Computed values

With DFT (r2SCAN), we obtain for Al₃MoY₄ (I4/mmm, No. 139) a calculated band-gap energy of 0.0 eV.

Calculations on AlAgV₄C₂ (P-6m2, No. 187) with DFT (r2SCAN) yield a mean atomic volume of 12 Å^3/atom.

Calculations on AlTa₂C (Cm, No. 8) with HSE03 yield an average DOS within approximately ±0.4 eV of the Fermi level of 0.267 states/eV per atom.

Calculations on Ge₃Si₂C (I-4m2, No. 119) (-1% (001) biaxial strain) with GFN1-xTB (tight binding) yield an average DOS within approximately ±0.2 eV of the Fermi level of 0.052 states/eV per atom, a total energy per atom referenced to zero strain of 1.847 meV/atom and a mean biaxial stress (tension positive) of -1.460 GPa.

Calculations on LiCuC2 (P4/mmm) with DFT (r2SCAN) yield a calculated band-gap energy of 0.0 eV.

With DFT-PBEsol, we obtain for AlGa₄BAs₆ (P3m1, No. 156) an incompressibility of 75 GPa.

With r2SCAN+rVV10, we obtain for AlRuCl₆ (R-3m, No. 166) (uniaxially strained by -1% along [0001]) (remark: not the ground state) a maximum local spin moment of 0.752 Bohr magnetons, a total energy per atom referenced to zero strain of 0.641 meV/atom and a σ_uniaxial (tensile > 0) of -0.682 GPa.

Calculations on VTaW₂C₂ (Cm, No. 8) with PET-OMat-S (machine-learned potential) yield a formation energy of -0.2 eV atom⁻¹.

Calculations on ordered ZnS₀.₄Te₀.₆ (I-4m2, No. 119) with LAK yield a formation energy of -0.8 eV atom⁻¹.

With DFT-PBEsol, we obtain for vanadium aluminium carbide MAX phase (P6₃/mmc, No. 194) (uniaxially strained by +4.5% along [1-100]) an average DOS within approximately ±0.2 eV of the Fermi level of 0.585 states/eV per atom, a total energy per atom referenced to zero strain of 22.18 meV/atom and a σ_uniaxial (tensile > 0) of 12.97 GPa.

With MS-PBEl, we obtain for Ge (Pbam) a calculated smallest direct gap of 0.509 eV.

Calculations on IrPtGe (F-43m) with DFT-PBEsol yield an elastic stiffness constant C44 of 60.82 GPa, a Poisson's ratio from the Hill-averaged bulk and shear moduli of 0.350, a longitudinal sound speed in the polycrystalline material of 4.571 km s⁻¹, an isotropic aggregate V_S of 2.195 km s⁻¹ and a Debye temperature Θ_D from the average sound velocity of 292.6 K.

Calculations on ordered Mg₀.₇₅Zn₀.₂₅O (R-3m, No. 166) with rigid-ion Morse (force field) yield a mean atomic volume of 9 Å^3/atom.

Calculations on ZrScO (P4/nmm, No. 129) with hybrid DFT (HSE06) yield an average DOS within approximately ±0.2 eV of the Fermi level of 0.558 states/eV per atom, a G_H of 71.19 GPa, a polycrystalline Young's modulus (Hill) of 181.3 GPa, an elastic stiffness constant C11 of 270.2 GPa, an elastic stiffness constant C12 of 68.91 GPa and an elastic stiffness constant C13 of 94.30 GPa.

With DFT (r2SCAN), we obtain for Ga₄MgSr (P6/mmm, No. 191) a phonon-induced electrical resistivity parallel to the basal plane at 300 K of 21.65 μΩ-cm, a 300 K lattice-scattering resistivity along c of 58.49 μΩ-cm, an electron-phonon mass enhancement parameter λ of 1.110 and a conduction-electron mean free path at 300 K of 4.134 nm.

Calculations on monoclinic Cu₂SiS₃ (Cc, No. 9) (sheared by +1.8% between the [010] and [100] axes) with PBEsol+D3(BJ) yield a total energy per atom referenced to zero strain of 0.650 meV/atom and a σ_shear of 0.678 GPa.

With DD-r2SCANH, we obtain for ZnMg₂O₃ (Cc, No. 9) (+2.4% biaxial strain in (001), no Poisson relaxation) a calculated band-gap energy of 5.5 eV.

Calculations on HgP2 (Pna21) (+0.75% uniaxial strain along [001]) with DFT-PBEsol yield an ε(0) of 16.

In experiments on Ti (P63/mmc), the band gap is 0 eV (a metal, no gap). Calculations on alpha-titanium with HISS yield a calculated band-gap energy of 0.0 eV.

With BLYP, we obtain for niobium metal (Im-3m, No. 229) (uniaxially strained by -0.75% along [001]) a ρ_0λ within the basal plane of 4.029 10⁻¹⁶ Ω m², a ρλ along the c-axis of 3.968 10⁻¹⁶ Ω m², a total energy per atom referenced to zero strain of 0.516 meV/atom and a σ_uniaxial (tensile > 0) of -0.909 GPa.

With DFT-PBEsol, we obtain for Li2InScSe3S (P1) a formation energy of -1.1 eV atom⁻¹.

Calculations on AlInMgO₄ (R3m, No. 160) (uniaxially strained by +2% along [0001]) with DFT (r2SCAN) yield a minimum optical phonon frequency ω_min at the Γ point (imaginary modes negative) of 122.7 cm⁻¹, an average lattice thermal conductivity at 300 K of 26.62 W/mK, a κ_lat ⊥ c at 300 K of 30.65 W/mK, a phonon thermal conductivity along the c-axis at 300 K of 18.57 W/mK and a direction-averaged lattice contribution to the thermal conductivity at 300 K with every element isotopically pure of 26.81 W/mK.

Experimentally, CoTa4Si (P4/mcc) has a Debye temperature of 346 K (polycrystal, calorimetric, heat capacity at 0.6-10 K). With DFT-PBEsol, we obtain for CoTa₄Si (I422, No. 97) an elastic stiffness constant C33 of 369.3 GPa, an elastic stiffness constant C44 of 108.1 GPa, a Poisson's ratio from the Hill-averaged bulk and shear moduli of 0.304, a longitudinal sound speed in the polycrystalline material of 5.073 km s⁻¹, an isotropic aggregate V_S of 2.689 km s⁻¹ and a Debye temperature Θ_D from the average sound velocity of 359.1 K.

Calculations on MgCa₃N (Pm-3m, No. 221) with HSE12+SOC yield an average DOS within approximately ±0.2 eV of the Fermi level of 0.400 states/eV per atom.

Calculations on nitrogen(IV) oxide (P-1, No. 2) (pressure: 4 GPa) with HSE06+D3 yield a calculated smallest direct gap of 3.953 eV.

With optB88-vdW, we obtain for ZnCu₂Cl₄ (I-42m, No. 121) a formation energy of -0.9 eV atom⁻¹.

With optB88-vdW, we obtain for Ti₃Te₂Se (R32, No. 155) (remark: without LO-TO splitting) a highest phonon wavenumber at q = 0 (without LO–TO splitting) of 274 cm⁻¹.

With hybrid DFT (HSE06), we obtain for PbCdS₂ (R3m, No. 160) (cell parameters taken from CdHgS₂) a minimum optical phonon frequency ω_min at the Γ point (imaginary modes negative) of -50.30 cm⁻¹.

Calculations on In₂Pd (P4/nmm, No. 129) with hybrid DFT (HSE06) yield a calculated band-gap energy of 0.0 eV.

With hybrid DFT (HSE06), we obtain for InZrY (I4mm, No. 107) a mean atomic volume of 26 Å^3/atom.

With BLYP+D4, we obtain for GaAuTe₂ (I-42d, No. 122) (cell parameters taken from AgGaTe₂) (remark: without LO-TO splitting) a highest phonon wavenumber at q = 0 (without LO–TO splitting) of 196 cm⁻¹.

Calculations on ordered SnS₀.₂₅Se₀.₅Te₀.₂₅ (R3m, No. 160) with DFT (r2SCAN) yield a formation energy of -0.4 eV atom⁻¹.